DFT results

Compound	Space group	System	measured	Method	Remark	Theoretical band gap [eV]
Pt-Cu-Al compound Pt2CuAl	P2/m, monoclinic	uniaxially strained by +2% along [001]	-	PBEsol	-	0.00
BaAgN	C2/c	-	-	r2SCAN	-	0.60
Co-Zn-Ga compound Co9ZnGa2	P4/mmm, tetragonal	-	-	LDA (VWN)	-	0.00
Na3BrI2	Cm, monoclinic	-	-	M08-SO	-	5.93
cubic spinel Ge2SiN4	-	(001) biaxial strain, ε = -2.25%	-	HSE06@PBE	-	2.78
CdI2-type HfTe2	-	uniaxially strained by -0.8% along [11-20]	-	HSE06+D3(BJ)	-	0.00
CaPb3Ge2O8	C2, monoclinic	-	-	HSE06	-	4.02
Mn3FeB3C	Pm, monoclinic	-	-	HSE06	doubtful: it relaxed to a cell whose proportions differ from the given one's by over 8%	0.00
hafnium zirconium nickel silicide (Hf2ZrNi4Si4)	Immm, orthorhombic	-	-	HSE06	-	0.00
TiMo2SSe5	P3m1, trigonal	-	-	HSE12s	-	0.00
Mo2Al3	I4/mmm	+2.4% biaxial strain in the (001) plane, other dimensions held	-	HSE06	-	0.00
sodium scandium sulfide (NaScS2)	P6_3/mmc, hexagonal	-	-	HSE12s	-	2.82
W-Mo-Ru compound W3Mo2Ru3	Pm, monoclinic	at 20 gigapascals	-	M06-SX	-	0.00
chromium selenide (CrSe2)	-	two-dimensional (2D) nanosheet	-	PBEsol	not the ground state	0.00
cobalt nickel silicide (Co2NiSi2)	P3m1, trigonal	-	-	r2SCAN	-	0.00
cesium copper bromide (CsCuBr3)	I4/mmm, tetragonal	-	CsCuBr3 (orthorhombic, face-sharing octahedral dimers, C2221): band gap 1.8 eV (powder, 300 K, diffuse reflectance UV-Vis)	HSE06	-	0.73
fluorite-type SiO2	Fm-3m, cubic	-	SiO2 (α-quartz, P3121): band gap 8.9 eV	evGW0@r²SCAN	-	3.74
lanthanum cobalt silicide (LaCoSi)	P4/nmm, tetragonal	-	-	r2SCAN	-	0.00
Ba-Zn compound BaZn	Pnma, orthorhombic	-	-	HSE06	-	0.00
strontium phosphide (SrP3)	C2/m, monoclinic	at 1 gigapascals	-	r2SCAN	-	0.00
Cu3AsS3Se	Cm, monoclinic	under biaxial strain of -2.25% in the (010) plane, other dimensions fixed	-	PBEsol	-	0.00
Bi4SeS2	R-3m, rhombohedral	-	-	rVV10	-	0.00
titanium niobium carbide (TiNb4C4)	I4/m, tetragonal	+2% strain along [110], no Poisson relaxation	-	HLE17	-	0.00
Ta-Co compound TaCo2	Fd-3m, cubic	at 12 gigapascals	-	rev-vdW-DF2	-	0.00